r2SCAN run on Ga2O4Sr (P21/c) finished: cohesion energy = 5.15 eV/atom
r2SCAN+D4 run on Sn3Y5 (P63/mcm) finished: net magnetic moment μ = 0.0 μ_B/atom
rVV10 run on La3Te4 (I-43d) finished: speed of sound for longitudinal waves = 3.48 km/s, speed of sound (shear) = 1.78 km/s, Debye temp. = 183 K; vs measured: Debye temperature = 205 K (calorimetric, low-temperature heat capacity)
MACE-MPA-0 (a learned potential that was trained on PBE), at its own relaxed structure and not DFT's run on Cl4Ta (C2/m) (remark: in space group Immm) finished: heat of formation = -1.3 eV/atom; vs measured: formation enthalpy = -705 kJ/mol (monoclinic, 298 K)
r2SCAN run on tetragonal TlInTe2 (I4/mcm) finished: speed of sound for longitudinal waves = 2.42 km/s, speed of sound (shear) = 1.37 km/s, Debye temp. = 139 K; vs measured: Debye temperature = 148 K (TlSe type)
RPBE run on Li (Im-3m) finished: V/N = 21 Å³ per atom; vs measured: volume = 21.05 Å³/atom (20 K, diffraction)
r2SCAN-L run on anti-ReO3 Cu3N (remark: the highest polar mode's) finished: Γ-point TO mode frequency = 640 1/cm
vdW-DF2 run on o-BH4Li finished: heat of formation = -0.4 eV/atom; vs measured: formation enthalpy = -190 kJ/mol (at 298 K, by solution calorimetry)
optB86b-vdW run on hcp Zn finished: elastic constant C33 = 61.0 GPa, elastic constant C44 = 32.0 GPa, elastic constant C66 = 68.2 GPa; vs measured: C33 = 61 GPa (single crystal, 298 K, adiabatic), C44 = 38.3 GPa (hcp), C66 = 67 GPa (hcp, single crystal)
r2SCAN+rVV10 run on Pd2SnZr (Fm-3m) finished: V/N = 18 Å³ per atom
r2SCAN+rVV10 run on RbTiO(PO4) (Pna21) finished: V/N = 14 Å³ per atom; vs measured: volume = 14.00 Å³/atom (diffraction)
HSEsol run on B4U (P4/mbm) finished: spin magnetic moment μS on the uranium atom = 1.83 μB
rev-vdW-DF2 run on B8Na2O13 (P21/c) finished: a-axis lattice constant = 8.371 Å, lattice constant b = 17.806 Å, cell length c = 6.516 Å, angle between the a and c axes = 97.70 deg
BEEF-vdW run on rock-salt OU finished: V/N = 15 Å³ per atom; vs measured: volume = 14.89 Å³/atom (diffraction)
PBE0 run on rhombohedral Bi (R-3m) finished: isotropic modulus of rigidity = 16.3 GPa, Young's modulus (isotropic average) = 41.5 GPa, polycrystalline Poisson's ratio ν = 0.276, elastic constant C11 = 76.3 GPa, elastic constant C12 = 25.5 GPa, elastic constant C13 = 21.0 GPa; vs measured: shear modulus = 12.35 GPa, Young's modulus = 33 GPa (rhomboedrisch), Poisson's ratio = 0.33 (isotropic), C11 = 63.39 GPa (290 K, ultrasonic pulse echo overlap), C12 = 24.5 GPa (4.2 K, ultrasonic pulse echo), C13 = 24.7 GPa (trigonal, single crystal, 298 K, adiabatic)
optB88-vdW run on Sr2Co2O5 (Ima2) finished: net magnetic moment μ = 0.1 μ_B/atom